First-principles data

Task: estimate the SevenNet-0 (machine-learned potential) result for cesium lithium sulfate (CsLiSO$_4$) (space group #216).
Answer: volume 17.7 Å³/atom
Experimentally, CsLiSO4 (Pnma) has a volume of 16.19 Å³/atom (diffraction).

Task: estimate the vdW-DF2 result for TiSnPtSe6 (space group P312).
Answer: volume 27.2 Å³/atom

Q: What does r²SCAN give for GaAlN$_2$ (gallium aluminum nitride) (space group #122)?
A: The volume is 10.9 Å³/atom.

Q: What does r²SCAN give for intermetallic TiCo$_4$Al$_3$ (space group #139)?
A: The volume is 11.7 Å³/atom.

Task: estimate the optB88-vdW result for intermetallic Ti$_2$Sn (space group #194).
Answer: volume 18.2 Å³/atom
When it is measured, the volume is 17.81 Å³/atom (diffraction).

Q: What does rigid-ion Morse (force field) give for BaCu$_2$O$_2$ (barium copper oxide) (space group #141) (remark: doubtful: it relaxed to a cell whose proportions differ from the given one's by over 8%)?
A: The volume is 16.0 Å³/atom.
In experiments on it, the volume is 16.48 Å³/atom (diffraction).

Task: estimate the PET-MAD-S 1.6 (machine-learned potential) result for MgZnHg$_4$Se$_4$Te$_2$ (space group #8).
Answer: volume 29.8 Å³/atom

Q: What does HSE06 give for In$_3$Ga$_2$Al$_2$N$_7$ (indium gallium aluminum nitride) (space group #119)?
A: The volume is 12.7 Å³/atom.